Simulation summary

Formula; Space group; System; experiment; Method; Remark; Result
Mg2CdGeO4; Cm; -; -; PBEsol; -; volume 12.6 Å³/atom
Nb2Pb; I4/mmm; -; -; HSE06; doubtful: it includes the strain energy of another functional's geometry; energy of formation 0.05 eV/atom
lithium tetrachlorogallate; I-4; P = 2 GPa; -; SevenNet-l3i5 (machine-learned potential); -; volume 24.0 Å³/atom
Ca2Cu6P5; I4/mmm; -; -; r2SCAN; -; volume 15.0 Å³/atom
FeCo6Pd; Pmm2; -; -; OFR2; -; net moment 1.62 μB/atom
C28H22O2S4; P21/c; P = 1 GPa; -; r2SCAN+D3(BJ); -; longest distance from H to its first shell of neighbours 1.090 Å
LiH2I; P21/m; -; -; rev-vdW-DF2; -; "density 2.789 g/cm³; lattice constant a 4.124 Å; lattice constant b 4.138 Å; β of the conventional cell 90.22 °"
SrTiV2O8; P-3m1; +3.6% biaxial strain in the (11-20) plane; -; PBEsol; -; "energy relative to the unstrained cell 13.18 meV/atom; mean in-plane stress, positive in tension 4.157 GPa"
Zr2FeAs2; P63/mmc; -; -; PBEsol; -; energy of formation -0.93 eV/atom
Si2H2Cl4; P21/c; -; -; BLYP+D3(BJ); -; lowest optical phonon at the zone centre (negative if imaginary) 42.88 cm⁻¹
Ca2Au2AsSb; P3m1; +3% isotropic strain within the (0001) plane; -; MN15-L; -; calculated band gap 0.00 eV
NbTaW4CN5; Pm; -; -; MACE-MPA-0 (machine-learned potential); without LO-TO splitting; top optical phonon 549 cm-1
UAsS; P4/nmm; -; bulk modulus = 105 GPa (high-pressure energy-dispersive X-ray diffraction); MACE-MPA-0 (machine-learned potential); -; bulk modulus 95 GPa
Ba2TaO4; I4/mmm; -; -; MACE-MPA-0 (machine-learned potential); -; bulk modulus 71 GPa
NaLiScSbS4; P2/m; -; -; r2SCAN; doubtful; hole mass (harmonic mean over directions) 0.328 m_e
SnGeTe4; P-42c; -; -; r2SCAN; doubtful: it relaxed to a cell whose proportions differ from the given one's by over 8%; volume 37.4 Å³/atom